First-principles data

Within r2SCAN, SnPbGe₃Si (space group No. 8) (71% unlike-species pairs, Cm ordering) is found to have a unit cell dimension a of 14.09 Å, a b-axis length of 4.210 Å, a lattice parameter c of 6.037 Å, a calculated density of 5.868 g/cm³ and an average nearest-neighbor distance of 2.528 Å.
CuAlTe₂ (copper aluminium ditelluride) (space group No. 31) was studied in PBEsol, where its formation enthalpy equals -0.23 eV atom⁻¹.
KGdTe4 (space group P4/nbm) was studied in PBEsol, where its atomic volume equals 33.3 A^3/atom. Experiment gives it a volume of 33.85 Å³/atom (diffraction).
Within SevenNet-0 (machine-learned potential), Y₂Zr₆SO (space group No. 225) is found to have a wavenumber of the lowest-lying optical phonon at the Brillouin zone centre (negative if imaginary) of -123.4 cm^-1.
C₇Si₅ (space group No. 6) was studied in PBEsol, where its atomic volume equals 9.3 A^3/atom.
HfZrCu₂Ga₂ (space group No. 164) was studied in PBEsol (remark: doubtful: the cells may differ in a second way, such as a distortion that only some of them made, so their differences needn't come from the stated change), where its energy relative to the P-6m2 ordering with 50% unlike pairs equals -2.278 meV atom⁻¹.
Au₂CdGeS₄ (space group No. 31) was studied in HSEsol, where its calculated direct gap Eg,dir equals 2.212 eV.
Within r2SCAN, WTi₂S₆ (space group No. 162) is found to have an atomic volume of 18.7 A^3/atom.